DFT results

* AlB2-type BaGa2: r²SCAN phonon-limited resistivity at 300 K along the most conductive direction (r2SCAN) 64.76 uOhm cm, r2SCAN electrical resistivity anisotropy ratio (max/min) 3.33, phonon-limited resistivity at 77 K from the Ziman formula (r2SCAN) 16.70 uOhm cm, phonon-limited (1/ρ)(dρ/dT) at T = 300 K from r2SCAN 0.35 % per K, τ_Drude (300 K, r2SCAN) 6.8 fs, unscreened plasma frequency ω_p from the r²SCAN functional 2.92 eV
* Y3InN (#221): r²SCAN phonon-limited resistivity at 300 K along the most conductive direction (r2SCAN) 25.13 uOhm cm, r2SCAN electrical resistivity anisotropy ratio (max/min) 1, phonon-limited resistivity at 77 K from the Ziman formula (r2SCAN) 3.23 uOhm cm, phonon-limited (1/ρ)(dρ/dT) at T = 300 K from r2SCAN 0.388 % per K, τ_Drude (300 K, r2SCAN) 19.7 fs, unscreened plasma frequency ω_p from the r²SCAN functional 3.14 eV
* Sc2BiAs (#194): r²SCAN phonon-limited resistivity at 300 K along the most conductive direction (r2SCAN) 24.00 uOhm cm, r2SCAN electrical resistivity anisotropy ratio (max/min) 1.79, phonon-limited resistivity at 77 K from the Ziman formula (r2SCAN) 3.86 uOhm cm, phonon-limited (1/ρ)(dρ/dT) at T = 300 K from r2SCAN 0.37 % per K, τ_Drude (300 K, r2SCAN) 24.2 fs, unscreened plasma frequency ω_p from the r²SCAN functional 2.68 eV
* YMgHgIn (#216): r²SCAN phonon-limited resistivity at 300 K along the most conductive direction (r2SCAN) 25.10 uOhm cm, r2SCAN electrical resistivity anisotropy ratio (max/min) 1, phonon-limited resistivity at 77 K from the Ziman formula (r2SCAN) 5.24 uOhm cm, phonon-limited (1/ρ)(dρ/dT) at T = 300 K from r2SCAN 0.345 % per K, τ_Drude (300 K, r2SCAN) 10.8 fs, unscreened plasma frequency ω_p from the r²SCAN functional 4.25 eV
* Sc2RuPd (Fm-3m): r²SCAN phonon-limited resistivity at 300 K along the most conductive direction (r2SCAN) 4.98 uOhm cm, r2SCAN electrical resistivity anisotropy ratio (max/min) 1, phonon-limited resistivity at 77 K from the Ziman formula (r2SCAN) 0.70 uOhm cm, phonon-limited (1/ρ)(dρ/dT) at T = 300 K from r2SCAN 0.37 % per K, Drude relaxation time at 300 K 55.3 fs, unscreened plasma frequency ω_p from the r²SCAN functional 4.21 eV
* LaRh3C (#221): r²SCAN phonon-limited resistivity at 300 K along the most conductive direction (r2SCAN) 31.09 uOhm cm, r2SCAN electrical resistivity anisotropy ratio (max/min) 1, phonon-limited resistivity at 77 K from the Ziman formula (r2SCAN) 5.46 uOhm cm, phonon-limited (1/ρ)(dρ/dT) at T = 300 K from r2SCAN 0.37 % per K, τ_Drude (300 K, r2SCAN) 17.5 fs, unscreened plasma frequency ω_p from the r²SCAN functional 3.00 eV
* LaYON (#160): r²SCAN phonon-limited resistivity at 300 K along the most conductive direction (r2SCAN) 31.63 uOhm cm, r2SCAN electrical resistivity anisotropy ratio (max/min) 1.5, phonon-limited resistivity at 77 K from the Ziman formula (r2SCAN) 4.49 uOhm cm, temperature coefficient of the phonon-limited resistivity at 300 K 0.39 % per K, τ_Drude (300 K, r2SCAN) 6.0 fs, unscreened plasma frequency ω_p from the r²SCAN functional 4.81 eV
* A15 Nb3Os (#223): r²SCAN phonon-limited resistivity at 300 K along the most conductive direction (r2SCAN) 24.06 uOhm cm, r2SCAN electrical resistivity anisotropy ratio (max/min) 1, phonon-limited electrical resistivity at 77 K from the Ziman formula 3.06 uOhm cm, phonon-limited (1/ρ)(dρ/dT) at T = 300 K from r2SCAN 0.37 % per K, τ_Drude (300 K, r2SCAN) 8.8 fs, unscreened plasma frequency ω_p from the r²SCAN functional 4.80 eV
* LiNi2Si (#225): r²SCAN phonon-limited resistivity at 300 K along the most conductive direction (r2SCAN) 6.36 uOhm cm, r2SCAN electrical resistivity anisotropy ratio (max/min) 1, phonon-limited resistivity at 77 K from the Ziman formula (r2SCAN) 0.81 uOhm cm, temperature coefficient of the phonon-limited resistivity at 300 K 0.38 % per K, τ_Drude (300 K, r2SCAN) 15.8 fs, unscreened plasma frequency ω_p from the r²SCAN functional 6.98 eV
* RbSrAu2Sb2 (P-3m1): r²SCAN phonon-limited resistivity at 300 K along the most conductive direction (r2SCAN) 13.68 uOhm cm, r2SCAN electrical resistivity anisotropy ratio (max/min) 2001.27, phonon-limited resistivity at 77 K from the Ziman formula (r2SCAN) 4.19 uOhm cm, phonon-limited (1/ρ)(dρ/dT) at T = 300 K from r2SCAN 0.35 % per K, τ_Drude (300 K, r2SCAN) 19.2 fs, unscreened plasma frequency ω_p from the r²SCAN functional 3.52 eV
* NiSi2 (Fm-3m): r²SCAN phonon-limited resistivity at 300 K along the most conductive direction (r2SCAN) 11.69 uOhm cm, r2SCAN electrical resistivity anisotropy ratio (max/min) 1, phonon-limited resistivity at 77 K from the Ziman formula (r2SCAN) 1.43 uOhm cm, phonon-limited (1/ρ)(dρ/dT) at T = 300 K from r2SCAN 0.39 % per K, τ_Drude (300 K, r2SCAN) 14.6 fs, unscreened plasma frequency ω_p from the r²SCAN functional 5.36 eV [lab value: plasma energy 4.6 eV (Drude fit to optical constants)]
* ZrZnInAl (#47): r²SCAN phonon-limited resistivity at 300 K along the most conductive direction (r2SCAN) 7.10 uOhm cm, r2SCAN electrical resistivity anisotropy ratio (max/min) 1.26, phonon-limited resistivity at 77 K from the Ziman formula (r2SCAN) 1.05 uOhm cm, phonon-limited (1/ρ)(dρ/dT) at T = 300 K from r2SCAN 0.371 % per K, τ_Drude (300 K, r2SCAN) 21.6 fs, unscreened plasma frequency ω_p from the r²SCAN functional 5.42 eV
* RuPtP (#216): r²SCAN phonon-limited resistivity at 300 K along the most conductive direction (r2SCAN) 4.82 uOhm cm, r2SCAN electrical resistivity anisotropy ratio (max/min) 1, phonon-limited resistivity at 77 K from the Ziman formula (r2SCAN) 0.67 uOhm cm, phonon-limited (1/ρ)(dρ/dT) at T = 300 K from r2SCAN 0.379 % per K, τ_Drude (300 K, r2SCAN) 21.0 fs, unscreened plasma frequency ω_p from the r²SCAN functional 6.96 eV
* LaBe2Ga2 (#139): r²SCAN phonon-limited resistivity at 300 K along the most conductive direction (r2SCAN) 17.32 uOhm cm, r2SCAN electrical resistivity anisotropy ratio (max/min) 1.06, phonon-limited resistivity at 77 K from the Ziman formula (r2SCAN) 2.78 uOhm cm, phonon-limited (1/ρ)(dρ/dT) at T = 300 K from r2SCAN 0.38 % per K, τ_Drude (300 K, r2SCAN) 9.6 fs, unscreened plasma frequency ω_p from the r²SCAN functional 5.36 eV
* Zr2CuSb3 (P-4m2): r²SCAN phonon-limited resistivity at 300 K along the most conductive direction (r2SCAN) 29.75 uOhm cm, r2SCAN electrical resistivity anisotropy ratio (max/min) 5.02, phonon-limited resistivity at 77 K from the Ziman formula (r2SCAN) 7.32 uOhm cm, phonon-limited (1/ρ)(dρ/dT) at T = 300 K from r2SCAN 0.353 % per K, τ_Drude (300 K, r2SCAN) 9.5 fs, unscreened plasma frequency ω_p from the r²SCAN functional 3.56 eV
* LiNiAl2 (Fm-3m): r²SCAN phonon-limited resistivity at 300 K along the most conductive direction (r2SCAN) 4.93 uOhm cm, r2SCAN electrical resistivity anisotropy ratio (max/min) 1, phonon-limited resistivity at 77 K from the Ziman formula (r2SCAN) 0.43 uOhm cm, phonon-limited (1/ρ)(dρ/dT) at T = 300 K from r2SCAN 0.41 % per K, τ_Drude (300 K, r2SCAN) 20.6 fs, unscreened plasma frequency ω_p from the r²SCAN functional 6.94 eV
* ScNb2C2P (#194): r²SCAN phonon-limited resistivity at 300 K along the most conductive direction (r2SCAN) 26.12 uOhm cm, r2SCAN electrical resistivity anisotropy ratio (max/min) 1.22, phonon-limited resistivity at 77 K from the Ziman formula (r2SCAN) 2.22 uOhm cm, temperature coefficient of the phonon-limited resistivity at 300 K 0.445 % per K, τ_Drude (300 K, r2SCAN) 22.3 fs, unscreened plasma frequency ω_p from the r²SCAN functional 2.81 eV
* Pd2CuZn (#225): r²SCAN phonon-limited resistivity at 300 K along the most conductive direction (r2SCAN) 2.70 uOhm cm, r2SCAN electrical resistivity anisotropy ratio (max/min) 1, phonon-limited electrical resistivity at 77 K from the Ziman formula 0.47 uOhm cm, phonon-limited (1/ρ)(dρ/dT) at T = 300 K from r2SCAN 0.355 % per K, τ_Drude (300 K, r2SCAN) 52.6 fs, unscreened plasma frequency ω_p from the r²SCAN functional 5.86 eV
* Th2Mo2C3 (#12): r²SCAN phonon-limited resistivity at 300 K along the most conductive direction (r2SCAN) 27.49 uOhm cm
* Os2TiAl (Fm-3m): r²SCAN phonon-limited resistivity at 300 K along the most conductive direction (r2SCAN) 16.63 uOhm cm, r2SCAN electrical resistivity anisotropy ratio (max/min) 1, phonon-limited resistivity at 77 K from the Ziman formula (r2SCAN) 2.31 uOhm cm, phonon-limited (1/ρ)(dρ/dT) at T = 300 K from r2SCAN 0.37 % per K, Drude relaxation time at 300 K 12.8 fs, unscreened plasma frequency ω_p from the r²SCAN functional 4.79 eV
* antiperovskite Sc3InN (Pm-3m): r²SCAN phonon-limited resistivity at 300 K along the most conductive direction (r2SCAN) 21.50 uOhm cm, r2SCAN electrical resistivity anisotropy ratio (max/min) 1, phonon-limited resistivity at 77 K from the Ziman formula (r2SCAN) 1.61 uOhm cm, phonon-limited (1/ρ)(dρ/dT) at T = 300 K from r2SCAN 0.42 % per K, Drude relaxation time at 300 K 25.8 fs, unscreened plasma frequency ω_p from the r²SCAN functional 2.97 eV
* ThAl2 (P6/mmm): r²SCAN phonon-limited resistivity at 300 K along the most conductive direction (r2SCAN) 16.71 uOhm cm, r2SCAN electrical resistivity anisotropy ratio (max/min) 1.49, phonon-limited resistivity at 77 K from the Ziman formula (r2SCAN) 2.77 uOhm cm, temperature coefficient of the phonon-limited resistivity at 300 K 0.38 % per K, τ_Drude (300 K, r2SCAN) 57.6 fs, unscreened plasma frequency ω_p from the r²SCAN functional 2.13 eV
* YRh3C (Pm-3m): r²SCAN phonon-limited resistivity at 300 K along the most conductive direction (r2SCAN) 25.03 uOhm cm, r2SCAN electrical resistivity anisotropy ratio (max/min) 1, phonon-limited resistivity at 77 K from the Ziman formula (r2SCAN) 4.05 uOhm cm, phonon-limited (1/ρ)(dρ/dT) at T = 300 K from r2SCAN 0.38 % per K, τ_Drude (300 K, r2SCAN) 50.9 fs, unscreened plasma frequency ω_p from the r²SCAN functional 1.96 eV
* CaPt2Zn2 (#139): r²SCAN phonon-limited resistivity at 300 K along the most conductive direction (r2SCAN) 8.24 uOhm cm, r2SCAN electrical resistivity anisotropy ratio (max/min) 1.62, phonon-limited resistivity at 77 K from the Ziman formula (r2SCAN) 2.26 uOhm cm, phonon-limited (1/ρ)(dρ/dT) at T = 300 K from r2SCAN 0.347 % per K, τ_Drude (300 K, r2SCAN) 14.6 fs, unscreened plasma frequency ω_p from the r²SCAN functional 5.50 eV
* LaRuSi2 (#11): r²SCAN phonon-limited resistivity at 300 K along the most conductive direction (r2SCAN) 36.20 uOhm cm, r2SCAN electrical resistivity anisotropy ratio (max/min) 1.89, phonon-limited resistivity at 77 K from the Ziman formula (r2SCAN) 6.05 uOhm cm, phonon-limited (1/ρ)(dρ/dT) at T = 300 K from r2SCAN 0.377 % per K, τ_Drude (300 K, r2SCAN) 9.5 fs, unscreened plasma frequency ω_p from the r²SCAN functional 3.46 eV
* L12 ScAl3 (#221): r²SCAN phonon-limited resistivity at 300 K along the most conductive direction (r2SCAN) 6.29 uOhm cm, r2SCAN electrical resistivity anisotropy ratio (max/min) 1, phonon-limited resistivity at 77 K from the Ziman formula (r2SCAN) 0.45 uOhm cm, phonon-limited (1/ρ)(dρ/dT) at T = 300 K from r2SCAN 0.41 % per K, Drude relaxation time at 300 K 22.1 fs, unscreened plasma frequency ω_p from the r²SCAN functional 5.93 eV
* B1 YSb: r²SCAN phonon-limited resistivity at 300 K along the most conductive direction (r2SCAN) 24.29 uOhm cm
* LuCd3 (#63): r²SCAN phonon-limited resistivity at 300 K along the most conductive direction (r2SCAN) 11.17 uOhm cm
* LiMgSi (F-43m): r²SCAN phonon-limited resistivity at 300 K along the most conductive direction (r2SCAN) 17.65 uOhm cm, r2SCAN electrical resistivity anisotropy ratio (max/min) 1, phonon-limited resistivity at 77 K from the Ziman formula (r2SCAN) 2.26 uOhm cm, phonon-limited (1/ρ)(dρ/dT) at T = 300 K from r2SCAN 0.384 % per K, τ_Drude (300 K, r2SCAN) 9.8 fs, unscreened plasma frequency ω_p from the r²SCAN functional 5.32 eV
* Hf2CuSb3 (#115): r²SCAN phonon-limited resistivity at 300 K along the most conductive direction (r2SCAN) 33.07 uOhm cm, r2SCAN electrical resistivity anisotropy ratio (max/min) 4.01, phonon-limited resistivity at 77 K from the Ziman formula (r2SCAN) 8.68 uOhm cm, phonon-limited (1/ρ)(dρ/dT) at T = 300 K from r2SCAN 0.347 % per K, τ_Drude (300 K, r2SCAN) 7.1 fs, unscreened plasma frequency ω_p from the r²SCAN functional 3.94 eV
* SrPt2Cd2 (#139): r²SCAN phonon-limited resistivity at 300 K along the most conductive direction (r2SCAN) 7.40 uOhm cm, r2SCAN electrical resistivity anisotropy ratio (max/min) 2.16, phonon-limited resistivity at 77 K from the Ziman formula (r2SCAN) 2.47 uOhm cm, phonon-limited (1/ρ)(dρ/dT) at T = 300 K from r2SCAN 0.343 % per K, Drude relaxation time at 300 K 16.5 fs, unscreened plasma frequency ω_p from the r²SCAN functional 5.08 eV
* AuCu3-type YIn3 (Pm-3m): r²SCAN phonon-limited resistivity at 300 K along the most conductive direction (r2SCAN) 13.26 uOhm cm